Crystal  Space group  Case  Theory  Remark  Result  experimental value
Sb$_2$SeTe$_2$  R3m, No. 160  -  PBE+D3(BJ)  -  volume 29.5 Å³ per atom  Sb2SeTe2 (R-3m): volume = 30.32 Å³/atom (302 K, diffraction)
Ag2AlGaAs2I2  C2  (100) surface, 6.1 Å film  PBEsol+D3  -  ionization energy 4.74 eV  -
KNbO$_3$  Amm2, No. 38  neutral V$_\text{O}$ (6-fold site), 30-atom supercell  HSEsol  doubtful  total spin magnetic moment of the cell 0.500 Bohr magnetons; largest local magnetic moment (spin contribution) 0.193 Bohr magnetons  -
SrF$_2$  -  (111)-oriented film, t ≈ 10 Å, outermost F atoms replaced with Cl  HSE  -  ionization energy 9.61 eV  -
TaIrS4  Pmn21  sheet, 2 layers  PBE0@PBE  doubtful: the step to a band edge, which was taken from another method's bands, may not hold here  ionization energy 6.45 eV  -
HfZrZn  I4mm  (110) surface, 6.8 Å film  GGA-PBEsol  -  density of states within about 0.2 eV of the Fermi energy 1.019 states/eV per atom  -
CsSbF$_6$  R-3, No. 148  (11-20) surface, 7.6-Å-thick slab  GGA-PBE  -  electron affinity 3.83 eV  -
Ga$_3$As$_2$Sb  Cm, No. 8  neutral Sb$_\text{Ga}$ (next to 2 As and 2 Sb), 30-atom supercell  PBE+D3(BJ)  -  total spin magnetic moment of the cell 0.040 Bohr magnetons; largest local magnetic moment (spin contribution) 0.009 Bohr magnetons  -
Mg3Cu5  C222  -  PET-OMAD-S (machine-learned potential)  -  formation energy from the elements -0.01 eV atom⁻¹  -
Ti$_3$CN$_2$  P2$_1$/m, No. 11  (100) surface, 15.7-Å-thick slab  GGA-PBE  -  surface energy γ 2.92 J m-2  -
Zn$_2$Al$_5$  C2/m, No. 12  -  GGA-PBE  -  length of lattice vector a 9.449 Å; b-axis lattice constant 2.881 Å; length of lattice vector c 8.370 Å; β (conventional cell) 95.72 deg  -
HfTa2ZrSi4  Pmm2  neutral Hf vacancy, 32-atom cell, from the pure elements  r²SCAN  -  energy of formation 2.49 eV  -
GeSi$_2$C$_2$Sn  P3m1, No. 156  P$_\text{C}$ (next to 4 Si), 1 out of 8  LDA  -  density of states within about 0.4 eV of the Fermi energy 0.126 states/eV per atom  -
GeSnO4  Cmmm  (010) surface, 6.6 Å film  GGA-PBE  -  calculated band-gap energy 1.26 eV  -
AlGa2InO6  R3  Al-site Cd (Cd_{Al}), substituted fraction x = 1/4  GGA-PBEsol  -  substitution energy 7.10 eV  -
InAlO3  R3c  (11-20) surface, 5.2 Å film  MACE-MPA-0+D3(BJ) (machine-learned potential)  -  surface energy γ 1.46 J m-2  -
In$_3$NPSb  P3m1, No. 156  neutral P$_\text{Sb}$, 24-atom simulation cell, with respect to the elemental phases  GGA-PBEsol  -  energy of formation -0.59 eV  -
ThCo$_2$Si$_2$  I4/mmm, No. 139  -  rVV10  doubtful: it includes the strain energy of another functional's geometry  formation energy from the elements -0.71 eV atom⁻¹  -
Ga3Al2P3As2  Cm  S substituting for As (next to 3 Al and 1 Ga), 1 in 6  GGA-PBE  -  length of lattice vector a 13.19 Å; b-axis lattice constant 3.935 Å; length of lattice vector c 9.665 Å; doped-site bond distance d$_{avg}$, averaged over the 4 nearest neighbours 2.467 Å; ΔV/V (per-atom volumes) -0.581 %  -
alpha-Zr  P63/mmc  (0001) surface, 7.8 Å film  GGA-PBEsol  -  density of states within about 0.2 eV of the Fermi energy 1.750 states/eV per atom  -
TiPtSi$_2$  Pmc2$_1$, No. 26  (010) surface, 4.7-Å-thick slab  r²SCAN  doubtful: it includes the strain energy of another functional's geometry  surface energy γ 1.27 J m-2  -
H$_2$CdO$_2$  P-3m1, No. 164  -  PBE+D3(BJ)  -  direction-averaged optical dielectric constant 3.530; direction-averaged n(0) 1.879  refractive index = 1.7 (at 589 nm, least principal value)
BaAg$_2$SnS$_4$  I222, No. 23  (010) surface, 3.6-Å-thick slab  r2SCAN+rVV10  -  calculated lowest direct bandgap 2.376 eV  -
In$_3$Ga$_2$AlN$_6$  Cm, No. 8  S$_\text{N}$ (next to 3 Ga and 1 In), 1 out of 18  GGA-PBE  -  length of lattice vector a 12.56 Å; b-axis lattice constant 3.410 Å; length of lattice vector c 8.181 Å; doped-site bond distance d$_{avg}$, averaged over the 4 nearest neighbours 2.372 Å; ΔV/V (per-atom volumes) 3.735 %  -
ordered In$_{0.5}$Al$_{0.5}$N  I-42d, No. 122  neutral Cu$_\text{i}$, 32-atom simulation cell, with respect to the elemental phases  GGA-PBEsol  -  energy of formation 3.81 eV  -
β-MoB$_2$  R-3m, No. 166  -  GGA-PBEsol  -  density of states within about 0.4 eV of the Fermi energy 0.291 states/eV per atom  -
MoSeTe  P6$_3$mc, No. 186  -  GGA-PBEsol  -  calculated band-gap energy 0.53 eV  -
In  I4/mmm, No. 139  (001) surface, 15.7-Å-thick slab  GGA-PBEsol  -  density of states within about 0.2 eV of the Fermi energy 0.472 states/eV per atom  -
CdI2-type HfS$_2$  -  Cl$_\text{S}$, Cl doping level: 25%  PBE+D3(BJ)  -  length of lattice vector a 3.553 Å; length of lattice vector c 5.860 Å; doped-site bond distance d$_{avg}$, averaged over the 3 nearest neighbours 2.625 Å; ΔV/V (per-atom volumes) -1.345 %  -
TaPO$_5$  P4/nmm, No. 129  -  LAK  doubtful  hole effective mass (harmonic mean over directions) 1.870 m0  -
AlB$_2$N$_3$  P3m1, No. 156  -  HSE06@PBE  -  calculated band-gap energy 4.36 eV  -
InAlS$_3$  P6$_3$/mmc, No. 194  (10-10) surface, 10.2-Å-thick slab  LDA  -  ionization energy 5.94 eV  -